Simulation summary

When the niobium chromium molybdenum carbide NbCr₄MoC₆ (No. 187) is calculated with PET-OMat-S (machine-learned potential), the elastic constant C44 is 245.6 GPa.

When Zn₄SeTe₃ (No. 121) is calculated with Stillinger-Weber (force field), the mean atomic volume is 27 Å^3/atom.

We ran PBE on the yttrium indium gallium oxide Y₂InGaO₆ (No. 187) and found that its reciprocal of the direction-averaged inverse hole effective mass is 1.178 m_e.

We ran LDA on the Na-Cu compound NaCu₂ (No. 227) and found that its mean atomic volume is 14 Å^3/atom.

When the Fe-Mo compound Fe₂Mo (No. 194) is calculated with r2SCAN+rVV10 (remark: doubtful: it includes the strain energy of another functional's geometry), the ΔEf is 0.2 eV per atom.

When 1T-HfS2 (P-3m1) is calculated with LDA (VWN), the calculated lowest direct band-gap energy E_dir is 1.618 eV.

When Ga4PAs2Sb (Amm2) is calculated with PBEsol, the ΔEf is -0.2 eV per atom.

When MoP (P63/mmc) is calculated with vdW-DF-cx, the ΔEf is 0.0 eV per atom.

When quartz (SiO₂) (No. 154) (under 1.5 GPa pressure) is calculated with non-SCC DFTB (tight binding), the mean atomic volume is 12 Å^3/atom. Experiment gives SiO2 (P3221) at ambient pressure a volume of 12.54 Å³/atom (diffraction).

When the hafnium zirconium nitride HfZr₃N₄ (No. 12) (uniaxial strain ε = +1.6% along [010]) is calculated with PBEsol, the calculated energy band gap is 0.0 eV.

We ran PBEsol on YScF6 (P-3m1) (remark: doubtful) and found that its me* is 6.01 m_e.

We ran AM05 on the Au-Cu-Ga compound AuCu₉Ga₂ (No. 156) (remark: doubtful) and found that its electronic DOS in a window of about ±0.4 eV centered on the Fermi energy is 0.318 states/eV per atom.